- SrNiO2 (space group Pnma, #62): DFT-PBEsol formation energy -1.7 eV per atom
- Al3Sb2Bi (space group I-4m2, #119): optB88-vdW formation energy -0.2 eV per atom
- YSn2 (space group Fd-3m, #227): MACE-MPA-0 (machine-learned potential) formation energy -0.2 eV per atom [measured: YSn2 (Cmcm): formation enthalpy -195 kJ/mol (give or take 0.043, at room temperature, by calorimetry)]
- ScInO3 (space group R3c, #161): DFT-PBE formation energy -2.5 eV per atom
- SnTi3Se8 (space group P-4): BLYP (remark: doubtful: it relaxed to a cell whose proportions differ from the given one's by over 8%) formation energy -0.8 eV per atom
- bismuth scandate (BiScO3) (space group P4mm, #99): rev-vdW-DF2 formation energy -2.5 eV per atom
- alumina (Al2O3) (space group R-3, #148): DFT-r2SCAN (remark: doubtful: it includes the strain energy of another functional's geometry) formation energy -3.3 eV per atom [measured: Al2O3 (phase not stated): formation enthalpy -1669.8 kJ/mol (298 K)]
- CuFeTaO4 (space group P4_322, #95): PBE+U formation energy -2.1 eV per atom
- ordered NiGe0.5Si0.5 (space group P4/mmm, #123): AM05 (remark: doubtful: it relaxed to a cell whose proportions differ from the given one's by over 8%) formation energy -0.3 eV per atom
- ordered HfS0.25Se1.75 (space group P3m1, #156): rSCAN (remark: doubtful: it includes the strain energy of another functional's geometry) formation energy -1.6 eV per atom
- ScGa2Al3N6 (space group C2/m): SevenNet-0 (machine-learned potential) formation energy -1.0 eV per atom
- cadmium chromate (CdCrO4) (space group I4_1/amd, #141): DFT-PBEsol formation energy -1.6 eV per atom
- Hf6AlSiC4 (space group P-6m2): TPSS (remark: doubtful: it includes the strain energy of another functional's geometry) formation energy -1.0 eV per atom
- TiTa (space group Pmm2, #25): BLYP formation energy 0.1 eV per atom
- La2TiScO6 (space group P4/mmm, #123): PW91 (remark: doubtful: it includes the strain energy of another functional's geometry) formation energy -3.5 eV per atom
- Li3Ag2MnF8 (space group Cm, #8): PBE+U formation energy -2.5 eV per atom
- ZrNbCN (space group P4/mmm, #123): rev-vdW-DF2 formation energy -1.2 eV per atom
- GaC2N (space group Pmm2, #25): PET-OMat-S (machine-learned potential) formation energy 0.7 eV per atom
- ordered PbS0.5Se0.5 (space group P4/nmm, #129): DFT (LDA) (remark: doubtful: it includes the strain energy of another functional's geometry) formation energy -0.5 eV per atom
- BaSrHf2O6 (space group P4/mmm): DFT-r2SCAN (remark: doubtful: it includes the strain energy of another functional's geometry) formation energy -3.7 eV per atom
- ordered Hf3Ta0.5Nb0.5C4 (space group C2/m, #12): SevenNet-0 (machine-learned potential) formation energy -0.9 eV per atom
- Mn6IrPd (space group P-6m2, #187): PW91 (remark: doubtful) formation energy -0.1 eV per atom
- HgAl2S4 (space group I-4, #82): AM05 (remark: doubtful: it includes the strain energy of another functional's geometry) formation energy -0.8 eV per atom
- YCd4AsO4 (space group P4/mmm, #123): DFT-PBE formation energy -1.2 eV per atom
- Cu3Te2Se (space group P-6m2, #187): DFT (LDA) (remark: doubtful: it includes the strain energy of another functional's geometry) formation energy 0.0 eV per atom
- Tm3Fe2Si3 (space group Cmcm, #63): DFT-PBE formation energy -0.7 eV per atom
- AlBNAs (space group P-6m2, #187): SCAN (remark: doubtful: it includes the strain energy of another functional's geometry) formation energy -0.3 eV per atom
- ScBN2 (space group P-3m1): rev-vdW-DF2 formation energy -0.2 eV per atom
- La2YAlO6 (space group Pm, #6): DFT-PBE formation energy -3.3 eV per atom
- Ta3Si (space group P4_2/n, #86): MACE-MPA-0 (machine-learned potential) formation energy -0.5 eV per atom [measured: formation enthalpy -37 kcal/mol, or -0.401 eV/atom (298 K)]
- NaFeTlO3 (space group Fddd): PBE+U formation energy -1.4 eV per atom
- In3B5As8 (space group Pm, #6): revTPSS (remark: doubtful: it includes the strain energy of another functional's geometry) formation energy 0.3 eV per atom